| compound | symmetry | system | experimental value | functional | remark | volume [Å3/atom] |
|---|---|---|---|---|---|---|
| Ag-Cu-Sn compound Ag2CuSn2 | I4/mmm | - | - | PBEsol | - | 19.2 |
| Ru-Ni-Cu-Al compound RuNiCu5Al | Pmm2 | pressure: 4 GPa | - | optPBE-vdW | - | 12.2 |
| calcium copper oxide (CaCu2O3) | Pmmn | -1.5% uniaxial deformation along [100] | - | optB88-vdW | - | 12.6 |
| C20H28S4 | P-1 | - | volume = 9.83 Å³/atom (293 K, diffraction) | rVV10 | doubtful: the cell isn't fully relaxed | 9.2 |
| Cd7BeS6Se2 | P3m1 | (11-20) plane strained biaxially by -2% | - | HSE06 | - | 24.5 |
| Sc4Te3S4 | C2/m | - | - | PBEsol | - | 22.7 |
| alpha-lead(II) oxide | P4/nmm | +1% uniaxial deformation along [110] | unstrained PbO (P4/nmm): volume = 19.64 Å³/atom (2 K, diffraction) | r²SCAN+rVV10 | - | 19.9 |
| Mg3PN3 | P63/mmc | pressure: 1.5 GPa | - | r²SCAN | - | 12.8 |
| Sc-Pt-Cd compound ScPt2Cd | P4/mmm | pressure: 5 GPa | - | r²SCAN | - | 16.9 |
| Ga2GeO5 | Pnnm | pressure: 20 GPa | - | PBEsol | - | 10.9 |
| Li3CrH6 | C2/m | - | - | PET-OMat-S (machine-learned potential) | - | 8.3 |
| hafnium aluminum carbide (Hf3AlC) | Cmcm | - | - | PBEsol | - | 17.0 |
| W-Cu compound WCu12 | Im-3 | - | - | r²SCAN | - | 12.5 |
| potassium erbium oxide (KErO2) | R-3m | +1.6% uniaxial deformation along [0001] | unstrained KErO2 (R-3m): volume = 15.78 Å³/atom (diffraction) | PET-OMat-S (machine-learned potential) | - | 16.2 |
| Zr4SnC2Se | P-6m2 | - | - | r²SCAN | - | 17.3 |
| Pt2Ni3Al5 | C2/m | -1.5% biaxial strain in the (001) plane | - | PBEsol | - | 12.6 |
| Hf4O4TeS3 | Pmm2 | - | - | rev-vdW-DF2 | - | 14.3 |
| titanium tin oxide (Ti3SnO8) | Immm | - | - | GFN1-xTB (tight binding) | - | 9.2 |
| G-phase MnAl12 | - | -0.75% uniaxial deformation along [111] | - | r²SCAN | - | 15.6 |
| MnP-type vanadium monosulfide | - | -0.8% uniaxial deformation along [100] | unstrained VS (Pnma): volume = 14.11 Å³/atom (diffraction) | r²SCAN | - | 13.5 |
| ZrTiPd2 | P4/mmm | -1% biaxial strain in the (001) plane | - | SevenNet-0 (machine-learned potential) | - | 17.6 |
| Xe | P63/mmc | at 3 GPa | - | rVV10 | - | 43.0 |
| Ni5Cu7 | P3m1 | at 4.5 GPa | - | MACE-MPA-0 (machine-learned potential) | - | 11.2 |
| lutetium nickel silicide (LuNi3Si2) | P6/mmm | - | - | BEEF-vdW | - | 13.8 |